Calculated properties

formula, space group, system, experiment, functional, remark, result
MgVO3, Cmcm, "Si substituting for Mg, 1 in 6", -, PBEsol, "doubtful: the moment doesn't fit the electron count, so bands are partly filled on this k-mesh", net spin magnetisation per cell 7.486 Bohr magnetons; maximum local spin moment 1.424 Bohr magnetons
Sc3Pt2In, P4/mmm, "(101) surface, 6.3 Å film", -, r²SCAN, doubtful, DOS near EF (about ±0.2 eV) 0.903 states/eV per atom
ordered In0.25Ga0.75As0.25Sb0.75(010), "Cm, monoclinic", film thickness 13.8 Å, -, PET-MAD-S 1.6 (machine-learned potential), -, surface formation energy 0.3 J/m2
YRh4CuGa2, "P4/mmm, tetragonal", "Ga-site Cd (Cd_Ga) (14-fold site), 1/8 substitution", -, PBEsol, -, substitution energy 1.2 eV
rutile-type MoO2(110), -, film thickness 6.9 Å, -, HSE06, -, DOS near EF (about ±0.2 eV) 0.334 states/eV per atom
KV2Br3Cl3, "Cm, monoclinic", -, -, PBEsol, -, mean atomic volume 28 Å3/atom
V2Al3, "P4132, cubic", -, -, PET-OMat-S (machine-learned potential), -, incompressibility 127 GPa
CaRuCuSi2(100), "I-4m2, tetragonal", film thickness 11.9 Å, -, HSE06, -, theoretical bandgap energy 0.0 eV
post-perovskite CaSnO3, -, -, "CaSnO3 (Pnma): shear modulus 89.3 GPa (powder, ultrasonic interferometry); CaSnO3 (orthorhombic, Pnma): longitudinal speed of sound 6.97 km/s (polycrystal), transverse speed of sound 4.02 km/s (polycrystal)", HSE06, -, shear modulus (VRH average) 75.46 GPa; Hill Young's modulus EH 193.3 GPa; Poisson's ratio (Hill) 0.281; polycrystalline longitudinal elastic wave velocity vl 6.623 km s⁻¹; transverse wave speed cT in a polycrystalline solid 3.657 km s⁻¹; θD^el 527.4 K
rock-salt LaAs, Fm-3m, -, -, MS-PBEl, -, theoretical bandgap energy 0.0 eV
MoRhP, "Pnma, orthorhombic", -, -, r2SCAN+rVV10, -, ΔEf -0.7 eV/atom
tetragonal TlS, I4/mcm, "(100) surface, 3.8 Å film", -, PBEsol, -, valence band maximum below the vacuum level 5.4 eV
SnTe, "Pnma, orthorhombic", "sheet, 3 ML", "SnTe (ferroelectric distorted rock salt, 1 unit cell thick, Fm-3m): band gap 1.5 eV (few layers, film, 0.63 nm, (001) face, 4.7 K, scanning tunneling spectroscopy)", rVV10, -, theoretical smallest direct gap 0.560 eV
AgCu6, "R-3, rhombohedral", "Ag-site Zn (Zn_Ag), 1/4 substitution", -, r2SCAN+SOC, doubtful: it includes the strain energy of another functional's geometry, substitution energy -0.7 eV
BaScAuTe3(001), "P21/m, monoclinic", film thickness 9.6 Å, -, HSE06, -, valence band maximum below the vacuum level 5.2 eV
In3Ga3NP4As, "P1, triclinic", -, -, r²SCAN, -, ΔEf -0.4 eV/atom
MgNi2Al(110), "P4/mmm, tetragonal", film thickness 6.1 Å, -, HSEsol, doubtful: it includes the strain energy of another functional's geometry, surface formation energy 1.7 J/m2
AsS2, C2, "sheet, 3 layers", -, HSE06+D3, -, valence band maximum below the vacuum level 6.2 eV
MoO3-II, "P21/m, monoclinic", "Mo-site Fe (Fe_Mo), 1/8 substitution", -, r²SCAN, -, net spin magnetisation per cell 4 Bohr magnetons; maximum local spin moment 3.873 Bohr magnetons
Ir2Sb2TeS, P21, -, -, r²SCAN, -, ΔEf -0.5 eV/atom
KBiSSe(11-20), "R3m, rhombohedral", film thickness 8.3 Å, -, PBEsol, -, theoretical smallest direct gap 1.955 eV
Cs3K2AuAs2(11-20), "R-3m, rhombohedral", film thickness 11.9 Å, -, HSE06, -, electron affinity 1.6 eV
BaCuSn(010), "C2/m, monoclinic", film thickness 8.7 Å, -, r²SCAN, -, average nearest-neighbor distance ⟨dNN⟩ 2.732 Å; film thickness (nucleus to nucleus) 6.740 Å; min. internuclear distance 2.479 Å
NbV2Al, "Fm-3m, cubic", -, -, SCAN+rVV10, -, maximum local spin moment 2.068 Bohr magnetons
WMoSeTe3, -, sheet, -, r²SCAN, -, cell parameter a 3.496 Å; unit-cell parameter b 6.057 Å; geometric thickness (center to center of the outermost atoms) 3.663 Å
AuInBi, "P3m1, trigonal", "In-site Sn (Sn_In) (site 1 of 3), 1/12 substitution", -, optB88-vdW, -, DOS near EF (about ±0.4 eV) 0.406 states/eV per atom
NaAuSe2(010), "P21/c, monoclinic", film thickness 12.5 Å, -, HSE12s+SOC, -, valence band maximum below the vacuum level 5.4 eV
ordered W0.5Mo0.5STe, "Pm, monoclinic", "sheet, layer count 1", -, r2SCAN+rVV10, -, cleaving energy 0.2 J/m2
Ti6RuFe(100), "I4/mmm, tetragonal", film thickness 4.2 Å, -, r²SCAN, -, vacuum work function 4.1 eV
MoGeSi, P4/nmm, "(100) surface, 5.1 Å film", -, PBEsol, -, surface formation energy 2.2 J/m2
LaRhBN(001), "P4/nmm, tetragonal", film thickness 14.9 Å, -, HSE06, doubtful: it includes the strain energy of another functional's geometry, surface formation energy 1.0 J/m2
NaZr2TiF11, "C2/m, monoclinic", "neutral vacancy on the F sublattice (V_F) (site 2 of 5), 30-atom host supercell", -, r²SCAN, -, mean radial shift ⟨Δr⟩ of the defect's first neighbours (negative if inward) -0.078 Å; largest host-atom relaxation distance 0.197 Å